First-principles data

Formula, Symmetry, Case, Theory, Remark, Result, measured
trigonal Al3NPAs, P3m1, "silicon atom occupying a phosphorus lattice site (Si_P), 1 in 4", PBE, doubtful: it includes the strain energy of another functional's geometry, energy of substitution 2.34 eV, -
rhombohedral TiCrC2(11-20) slab, R-3m, 8.8 Å film, BLYP, -, work function Φ 4.17 eV, -
orthorhombic Ti2N2O, Cmc21, -, PBEsol+U, doubtful, hole effective mass m_h* harmonically averaged over directions 2.062 m_0, -
lonsdaleite Si, -, "neutral oxygen interstitial defect (O_i), 36-atom cell", GFN1-xTB (tight binding), doubtful, calculated width of the largest electronic gap close to E_F 0.475 eV; calculated HOMO-LUMO gap 0.475 eV, "undoped Si (4-layer polytype, P63/mmc): band gap = 1.2 eV (optical transmission)"
rhombohedral AuAg, R-3m, -, revPBE, -, DOS within ~0.2 eV of E_F 0.283 states/eV per atom; average band velocity magnitude at E_F 13.53 10⁵ m/s, -
orthorhombic CdHgZnTe3(010) slab, Imm2, 6.9 Å film, GLLB-SC, -, calculated minimum vertical band gap 2.004 eV, -
tetragonal ordered Hf0.25Zr0.25Ti0.5N, I-4m2, "molybdenum atom occupying a titanium lattice site (Mo_Ti) (site 1 of 2), 1 in 8", r2SCAN, -, DOS within ~0.4 eV of E_F 0.394 states/eV per atom, -
trigonal TiAsCl, P3m1, -, PET-MAD-S 1.6+D3(BJ) (machine-learned potential), -, G_Hill 27.92 GPa; modulus of elasticity (Hill average) 67.82 GPa; elastic stiffness constant C11 111.2 GPa; elastic stiffness constant C12 29.30 GPa; elastic stiffness constant C13 10.14 GPa; elastic stiffness constant C33 58.66 GPa, -
orthorhombic Ba3Sr2CdO6, Pmmm, -, PBE+D3, doubtful, hole effective mass m_h* harmonically averaged over directions 0.876 m_0, -
cubic NiTi2, Fm-3m, -, LDA, doubtful, average band velocity magnitude at E_F 2.026 10⁵ m/s, -
trigonal Al2Cu, P-3m1, "silver atom occupying a copper lattice site (Ag_Cu), 1 in 9", PBEsol, -, energy of substitution 0.23 eV, -
rhombohedral ordered GaAs0.2Sb0.8, R3m, "tellurium atom occupying an antimony lattice site (Te_Sb) (site 1 of 4), 6.25% Te", PBE, -, DOS within ~0.4 eV of E_F 0.086 states/eV per atom, -
rhombohedral B2NP, R3m, -, PBEsol, -, mean atomic volume 8.7 Å³/atom, -
B1 NbC(110) slab, -, 11.0 Å film, PBEsol, -, DOS within ~0.2 eV of E_F 0.392 states/eV per atom, -
orthorhombic CsO3Cl(100) slab, Pmn21, 9.8 Å film, HSE06@PBE, -, calculated E_gap 6.50 eV, -
N-phase NaNbO3, -, "phosphorus atom occupying an oxygen lattice site (P_O), 1 in 18", PBE, "doubtful: the moment doesn't fit the electron count, so bands are partly filled on this k-mesh", net spin magnetic moment per cell 0.680 μ_B; maximum local spin moment 0.274 μ_B, -
trigonal Li2HfF6(11-20) slab, P-31m, 10.1 Å film, PBEsol, doubtful: it includes the strain energy of another functional's geometry, E_surf 0.90 J/m^2, -
Ga2TeSe, -, "neutral Ga-on-Se antisite in a sheet, 36-atom cell", PBE+D3(BJ), -, net spin magnetic moment per cell 1 μ_B; maximum local spin moment 0.295 μ_B, -
wurtzite Si0.5Ge0.5, -, -, PBEsol, -, ΔE_f 0.04 eV per atom, -
WMo3, C2/m, "(100) surface, 13.3 Å film", rev-vdW-DF2, doubtful, DOS within ~0.2 eV of E_F 0.743 states/eV per atom, -
anatase (TiO2), -, "(110) surface plane, 6.7 Å film", PBE, doubtful: it includes the strain energy of another functional's geometry, E_surf 1.21 J/m^2, "TiO2 (anatase, I41/amd): mean surface energy = 0.74 J/m² (anhydrous surface)"
trigonal ordered Sn0.0625Ge0.9375, P3m1, "neutral germanium monovacancy (V_Ge) (site 6 of 15), 48-atom cell", PBE, doubtful, net spin magnetic moment per cell 0.495 μ_B; maximum local spin moment 0.083 μ_B, -
trigonal CSi3, P3m1, "boron atom occupying a silicon lattice site (B_Si) (next to 1 C), 1 in 27", GFN1-xTB (tight binding), -, DOS within ~0.4 eV of E_F 0.115 states/eV per atom, -
awaruite (Ni3Fe), -, "(111) surface plane, 8.2 Å film", PET-OMat-S (machine-learned potential), -, E_surf 2.09 J/m^2, -